First-principles data

orthorhombic Li2TeO3 (lithium tellurite) in No. 35 by r2SCAN+D3(BJ) -> cell volume per atom 14 A^3/atom; vs lab value: Li2TeO3 (C2/m): volume = 27.53 Å³/atom (diffraction)
rhombohedral GaAlPAs in No. 160, biaxially strained by -1% in the (11-20) plane by DFT (LDA) -> cell volume per atom 21 A^3/atom
rhombohedral LiBiPb2O6 in No. 146, biaxially strained by -1.5% in the (0001) plane by PET-MAD-S 1.6 (machine-learned potential) -> cell volume per atom 14 A^3/atom
tetragonal In3PSb2 in No. 139, 2 GPa by DFT (LDA) -> cell volume per atom 24 A^3/atom
tetragonal GdPd3P in No. 129 by PBE+U -> cell volume per atom 18 A^3/atom
hexagonal Zr5CuPb3 in No. 193, biaxially strained by +1% in the (10-10) plane by DFT-PBE -> cell volume per atom 22 A^3/atom
α-silicon nitride by GFN1-xTB (tight binding) -> cell volume per atom 11 A^3/atom; vs lab value: volume = 10.49 Å³/atom (diffraction)
tetragonal La2ScTiO6 in No. 123, 3 GPa by DFT-PBE -> cell volume per atom 13 A^3/atom